## AlB₄N₃P₂ (R3m), -1% (0001) biaxial strain
PBEsol results
lowest optical phonon at the zone centre (negative if imaginary): 151.6 cm⁻¹

## Ba₂ZnCu (P4/mmm), keeping the Ba₂AuCu lattice
HSE06 results
calculated band gap: 0.00 eV

## Fe2Co4AlGaC2 (I4/mmm)
PBEsol+SOC results
magnetic moment: 0.21 μB/atom

## Ta4InC2P (P-6m2)
MS-B86bl results
volume: 14.5 Å³/atom

## In4GaSb5 (Imm2), -1.2% biaxial strain in the (001) plane
LDA results
volume: 32.1 Å³/atom

## tetragonal Heusler Rh₂CoSb
HSE06 results
lowest optical phonon at the zone centre (negative if imaginary): 93.05 cm⁻¹

## Co₄Ni (Immm), +2.4% (100) biaxial strain
r2SCAN results
magnetic moment: 1.64 μB/atom

## HfNbAl4 (F-43m)
WC results
density of states within about 0.2 eV of the Fermi level: 0.406 states/eV per atom

## HfTiMoCo (P4mm), keeping the HfTiMoPt lattice
MACE-MPA-0 (machine-learned potential) results
remark: without LO-TO splitting
highest zone-center phonon: 220 cm-1

## tetradymite-type Bi₂Te₂Se (R3̄m), strained +3.6% in shear between [112̄0] and [11̄00]
r²SCAN+D3(BJ) results
mean distance to the nearest neighbour: 3.038 Å
shortest distance from Bi to its first shell of neighbours: 3.028 Å
longest distance from Bi to its first shell of neighbours: 3.112 Å

## LuCoC₂ (Amm2), strained +0.75% in shear between [001] and [010]
LDA results
density of states within about 0.2 eV of the Fermi level: 0.397 states/eV per atom

## scheelite-type BaWO4 (I41/a)
PBEsol results
remark: without LO-TO splitting
highest zone-center phonon: 920 cm-1
experiment: highest zone-centre phonon 926 cm⁻¹ (scheelite, single crystal, 300 K, Raman scattering)

## Fe2NiSn (F-43m)
r2SCAN results
remark: without LO-TO splitting
highest zone-center phonon: 246 cm-1

## K₂AuAs (Cmcm)
HSE06 results
formation energy: -0.56 eV/atom

## MgCdZn2Te4 (I-4)
PBEsol results
formation energy: -0.49 eV/atom

## Fe₃Ge (Pm3̄m), -0.8% (001) biaxial strain
HSE06 results
lowest optical phonon at the zone centre (negative if imaginary): 192.2 cm⁻¹

## 1T-MnSe2 (P-3m1), +1.5% biaxial strain in the (0001) plane
rVV10 results
remark: without LO-TO splitting
highest zone-center phonon: 263 cm-1

## SrYAuSTe2 (Cmcm)
PET-OMAD-S+D3(BJ) (machine-learned potential) results
formation energy: -1.39 eV/atom

## Ba₂ScBiO₆ (R3̄)
PBEsol results
lowest optical phonon at the zone centre (negative if imaginary): 15.44 cm⁻¹
mean electronic relative permittivity: 5.181
long-wavelength refractive index (mean over directions): 2.276

## HgAlSeI (P3m1)
PBEsol results
remark: doubtful: it relaxed to a cell whose proportions differ from the given one's by over 8%
bulk modulus: 18 GPa

## TlSbF6 (R-3m)
r2SCAN results
lowest optical phonon at the zone centre (negative if imaginary): -46.22 cm⁻¹
mean electronic relative permittivity: 2.368
long-wavelength refractive index (mean over directions): 1.539
birefringence (extraordinary less ordinary index): 0.022

## BaSbAsBi (Cm)
CAM-B3LYP results
calculated band gap: 2.85 eV

## Ba₂RuRhGe₂ (P4̄m2), +1% uniaxial strain parallel to [100]
HSE06 results
calculated band gap: 0.00 eV

## Nb₃W (Pm3̄n), strained +3.38% in shear between [001] and [110]
HSE06 results
density of states within about 0.2 eV of the Fermi level: 0.945 states/eV per atom
energy relative to the unstrained cell: -3.490 meV/atom
shear stress: -1.152 GPa

## CaLaRu₄P₄ (Cmmm)
HSE12s results
bulk modulus: 87 GPa

## RuO₄ (I4̄2m), at 6 gigapascals
DSH results
calculated smallest direct gap: 4.727 eV

## MgAs2 (P21/m)
PBEsol results
density of states within about 0.2 eV of the Fermi level: 0.204 states/eV per atom

## Ga₇N₂P₅ (R3m)
r2SCAN results
formation energy: -0.35 eV/atom

## BaCuAlSi2 (I-4m2)
r2SCAN results
lowest optical phonon at the zone centre (negative if imaginary): 36.12 cm⁻¹

## Tl₂VF₆ (Fm3̄m), -0.8% uniaxial strain parallel to [111]
r2SCAN results
spin polarisation near the Fermi level: 100 %
uniaxial stress, positive in tension: -0.183 GPa

## V₅Al (Cmmm), at 5 gigapascals
HISS results
volume: 13.0 Å³/atom

## Hf₂NbNi₆Ga₃ (Immm)
SevenNet-l3i5 (machine-learned potential) results
highest zone-centre vibration of the computed cell: 208.0 cm⁻¹